DFT results

| compound | space group | case | method | remark | result | lab value |
|---|---|---|---|---|---|---|
| β-silicon nitride | - | under uniaxial strain of -1.6% in the [0001] direction | GFN1-xTB (tight binding) | - | volume 11.2 Å³/atom | unstrained Si3N4 (P63/m): volume = 10.39 Å³/atom (150 K, diffraction) |
| boron nitride | P-6m2, no. 187 | under biaxial strain of +3% in the (0001) plane | rVV10 | - | volume 9.6 Å³/atom | unstrained BN (F-43m): volume = 5.91 Å³/atom (diffraction) |
| hafnium silicate | F-43m, no. 216 | under uniaxial strain of -3.6% in the [111] direction | PBEsol | - | calculated smallest direct gap 4.862 eV | - |
| CuPt-ordered In2PAs | - | under uniaxial strain of +1% in the [0001] direction | LDA | without LO-TO splitting | highest zone-center phonon frequency 307 cm-1 | - |
| Ca3Hg2 | P4/mbm, no. 127 | under biaxial strain of +1.5% in the (110) plane, other dimensions fixed | r2SCAN | - | calculated band gap 0.00 eV | - |
| Al2NP | P3m1, no. 156 | - | PBE | - | lowest optical phonon at the zone centre (negative if imaginary) 147.9 cm⁻¹ | - |
| Ge5SiN8 | I-4, no. 82 | - | PET-MAD-S 1.6 (machine-learned potential) | - | lowest optical phonon at the zone centre (negative if imaginary) 158.6 cm⁻¹ | - |
| InGaO3 | Cm | -3.6% uniaxial strain along [010], other dimensions held | PBE | doubtful: the result may have an error that comes from the set-up or the analysis | longest distance from O to its first shell of neighbours 2.179 Å | - |
| Zr2PtNi | P4/mmm, no. 123 | - | PBE | - | volume 17.8 Å³/atom | - |
| NiAs-type zirconium monotelluride | P63/mmc, no. 194 | - | LDA | - | lowest optical phonon at the zone centre (negative if imaginary) 131.3 cm⁻¹ | - |
| As2P5I3 | Cm, no. 8 | at a pressure of 6 GPa | PBE+D3(BJ) | - | volume 21.1 Å³/atom | - |
| ZrPtS4 | P2/m, no. 10 | under uniaxial strain of -3% in the [010] direction | PBE+D3(BJ) | - | longest distance from Pt to its first shell of neighbours 2.446 Å; mean transverse strain 0.920 % | - |